[DFT-r2SCAN] Sn2SeS3 [R-3m]: C33 = 94.98 GPa, C44 = 26.35 GPa, Poisson's ratio ν_H in the Hill approximation = 0.233, longitudinal acoustic velocity (polycrystalline average) = 4.165 km/s, S-wave velocity of the polycrystalline material = 2.458 km/s, Debye temperature from elastic wave velocities = 279.1 K
[DFT-PBEsol] TiWAl6 [P4/mmm]: C33 = 277.2 GPa, C44 = 106.0 GPa, Poisson's ratio ν_H in the Hill approximation = 0.204, longitudinal acoustic velocity (polycrystalline average) = 6.958 km/s, S-wave velocity of the polycrystalline material = 4.243 km/s, Debye temperature from elastic wave velocities = 564.6 K
[DFT-PBEsol] HfZrGe2O8 [P-4m2]: C33 = 260.1 GPa, C44 = 42.19 GPa, Poisson's ratio ν_H in the Hill approximation = 0.358, longitudinal acoustic velocity (polycrystalline average) = 6.547 km/s, S-wave velocity of the polycrystalline material = 3.078 km/s, Debye temperature from elastic wave velocities = 446.3 K
[GFN1-xTB (tight binding)] 3R-WS2 [R3m] (remark: doubtful: it relaxed to a cell whose proportions differ from the given one's by over 8%): C33 = 75.90 GPa, C44 = 14.42 GPa, Poisson's ratio ν_H in the Hill approximation = 0.243
[DFT-PBE] LiPbN [P42/mmc]: C33 = 108.6 GPa, C44 = 2.43 GPa
[DFT (LDA)] PbSnTe2 [R-3m]: C33 = 74.67 GPa, C44 = 52.53 GPa, Poisson's ratio ν_H in the Hill approximation = 0.225, longitudinal acoustic velocity (polycrystalline average) = 3.474 km/s, S-wave velocity of the polycrystalline material = 2.070 km/s, Debye temperature from elastic wave velocities = 216.5 K [expt.: Pb0.50Sn0.50Te (alloy, NaCl structure, Fm-3m): Debye temperature = 181.7 K (from elastic constants, from room-temperature elastic constants)]
[DFT-PBE] ScAl5N6 [R3]: C33 = 252.4 GPa, C44 = 104.3 GPa, Poisson's ratio ν_H in the Hill approximation = 0.271, longitudinal acoustic velocity (polycrystalline average) = 9.719 km/s, S-wave velocity of the polycrystalline material = 5.447 km/s, Debye temperature from elastic wave velocities = 806.7 K
[DFT-r2SCAN] NaMgSb [P4/nmm]: C33 = 54.98 GPa, C44 = 14.73 GPa, Poisson's ratio ν_H in the Hill approximation = 0.248, longitudinal acoustic velocity (polycrystalline average) = 3.951 km/s, S-wave velocity of the polycrystalline material = 2.288 km/s, Debye temperature from elastic wave velocities = 250.7 K
[DFT-PBEsol] ScIn2N3 [P3m1]: C33 = 231.1 GPa, C44 = 38.53 GPa
[DFT-PBE] Li3N [P6/mmm]: C33 = 145.6 GPa, C44 = 17.71 GPa, Poisson's ratio ν_H in the Hill approximation = 0.236, longitudinal acoustic velocity (polycrystalline average) = 8.756 km/s, S-wave velocity of the polycrystalline material = 5.144 km/s, Debye temperature from elastic wave velocities = 761.9 K [expt.: C33 = 118 GPa (acoustic slopes of measured phonon dispersion curves), C44 = 17 GPa (acoustic slopes of measured phonon dispersion curves), Debye temperature = 670 K (alpha, hexagonal, single crystal, calorimetric, heat-pulse relaxation calorimetry)]
[DFT-r2SCAN] Cu2ScGaO4 [P-3m1]: C33 = 450.3 GPa, C44 = 25.77 GPa, Poisson's ratio ν_H in the Hill approximation = 0.347, longitudinal acoustic velocity (polycrystalline average) = 6.553 km/s, S-wave velocity of the polycrystalline material = 3.175 km/s, Debye temperature from elastic wave velocities = 466.5 K
[DFT-r2SCAN] HgCdSTe [P-4m2]: C33 = 57.71 GPa, C44 = 11.94 GPa, Poisson's ratio ν_H in the Hill approximation = 0.386, longitudinal acoustic velocity (polycrystalline average) = 3.146 km/s, S-wave velocity of the polycrystalline material = 1.358 km/s, Debye temperature from elastic wave velocities = 146.5 K
[DFT-PBE] tetragonal TlSe: C33 = 57.84 GPa, C44 = 6.16 GPa, Poisson's ratio ν_H in the Hill approximation = 0.314, longitudinal acoustic velocity (polycrystalline average) = 2.072 km/s, S-wave velocity of the polycrystalline material = 1.079 km/s, Debye temperature from elastic wave velocities = 115.1 K [expt.: Debye temperature = 180 K (tetragonal)]
[DFT (LDA)] Al2PAs [P3m1]: C33 = 167.1 GPa, C44 = 36.01 GPa, Poisson's ratio ν_H in the Hill approximation = 0.269, hardness (Vickers, empirical estimate) = 6.697 GPa, longitudinal acoustic velocity (polycrystalline average) = 6.683 km/s, S-wave velocity of the polycrystalline material = 3.759 km/s
[DFT-PBE] chalcopyrite AgGaSe2 [I-42d]: C33 = 57.37 GPa, C44 = 14.94 GPa, Poisson's ratio ν_H in the Hill approximation = 0.377, longitudinal acoustic velocity (polycrystalline average) = 3.619 km/s, S-wave velocity of the polycrystalline material = 1.611 km/s, Debye temperature from elastic wave velocities = 181.8 K [expt.: C33 = 70.7 GPa (inelastic neutron scattering), C44 = 21.2 GPa (inelastic neutron scattering), Debye temperature = 156 K (chalcopyrite)]
[BLYP+D3(BJ)] β-Mg3As2 [P-3m1]: C33 = 111.0 GPa, C44 = 34.56 GPa, Poisson's ratio ν_H in the Hill approximation = 0.284, longitudinal acoustic velocity (polycrystalline average) = 5.410 km/s, S-wave velocity of the polycrystalline material = 2.973 km/s, Debye temperature from elastic wave velocities = 362.4 K
[DFT-PBEsol] NbZr2O6 [P-3m1]: C33 = 333.3 GPa, C44 = 136.8 GPa, Poisson's ratio ν_H in the Hill approximation = 0.336, longitudinal acoustic velocity (polycrystalline average) = 7.812 km/s, S-wave velocity of the polycrystalline material = 3.887 km/s, Debye temperature from elastic wave velocities = 589.5 K
[DFT-PBEsol] chalcopyrite CuGaTe2 [I-42d], on the lattice of CuAlTe2: C33 = 78.06 GPa, C44 = 35.73 GPa, Poisson's ratio ν_H in the Hill approximation = 0.292, longitudinal acoustic velocity (polycrystalline average) = 3.897 km/s, S-wave velocity of the polycrystalline material = 2.111 km/s, Debye temperature from elastic wave velocities = 234.3 K [expt.: unstrained CuGaTe2 (I-42d): longitudinal speed of sound = 3.98 km/s (roughly, by ultrasonic pulses), transverse speed of sound = 2.072 km/s, Debye temperature = 226.2 K (extrapolated to 0 K)]
[vdW-DF] chalcopyrite MgGeAs2: C33 = 60.74 GPa, C44 = 34.28 GPa, Poisson's ratio ν_H in the Hill approximation = 0.264, longitudinal acoustic velocity (polycrystalline average) = 4.530 km/s, S-wave velocity of the polycrystalline material = 2.566 km/s, Debye temperature from elastic wave velocities = 282.2 K
[DFT-PBEsol] GaAl2P3 [I-4m2]: C33 = 129.8 GPa, C44 = 61.53 GPa
[DFT (LDA)] MgSnSSe [R3m]: C33 = 104.0 GPa, C44 = 45.14 GPa
[DFT-PBEsol] Cd2SSe [R3m]: C33 = 89.71 GPa, C44 = 13.94 GPa
[DFT-r2SCAN] BeTeO4 [I-4]: C33 = 48.36 GPa, C44 = 19.25 GPa, Poisson's ratio ν_H in the Hill approximation = 0.187, longitudinal acoustic velocity (polycrystalline average) = 3.627 km/s, S-wave velocity of the polycrystalline material = 2.251 km/s, Debye temperature from elastic wave velocities = 300.8 K
[DFT-PBE] Sr2Hg4CdTl [R-3m]: C33 = 43.40 GPa, C44 = 5.51 GPa
[DFT (LDA)] CdI2-type MgBr2 [P-3m1]: C33 = 30.75 GPa, C44 = 8.17 GPa, Poisson's ratio ν_H in the Hill approximation = 0.261
[optB88-vdW] rutile HfO2 [P42/mnm]: C33 = 477.1 GPa, C44 = 103.4 GPa, Poisson's ratio ν_H in the Hill approximation = 0.289 [expt.: HfO2 (phase not stated): Poisson's ratio = 0.25 (bulk value)]
[DFT-r2SCAN] Sr3MgO4 [P4/mmm], on the lattice of Ca3MgO4: C33 = 450.8 GPa, C44 = 43.05 GPa, Poisson's ratio ν_H in the Hill approximation = 0.334, longitudinal acoustic velocity (polycrystalline average) = 7.536 km/s, S-wave velocity of the polycrystalline material = 3.762 km/s, Debye temperature from elastic wave velocities = 536.7 K
[DFT-r2SCAN] CuAu-type InGaP2: C33 = 119.1 GPa, C44 = 55.88 GPa, Poisson's ratio ν_H in the Hill approximation = 0.262, hardness (Vickers, empirical estimate) = 6.567 GPa, longitudinal acoustic velocity (polycrystalline average) = 5.490 km/s, S-wave velocity of the polycrystalline material = 3.120 km/s
[rev-vdW-DF2] SrZrN2 [R-3m]: C33 = 331.6 GPa, C44 = 103.2 GPa, Poisson's ratio ν_H in the Hill approximation = 0.205, longitudinal acoustic velocity (polycrystalline average) = 7.217 km/s, S-wave velocity of the polycrystalline material = 4.394 km/s, Debye temperature from elastic wave velocities = 589.6 K
[DFT-PBEsol] GaAlSb2 [P-4m2]: C33 = 80.78 GPa, C44 = 37.92 GPa
[PBE+D3(BJ)] InGa3TeSe3 [P3m1]: C33 = 34.46 GPa, C44 = 10.60 GPa
[DFT-PBEsol] CdZn2Te3 [P63mc]: C33 = 91.52 GPa, C44 = 15.87 GPa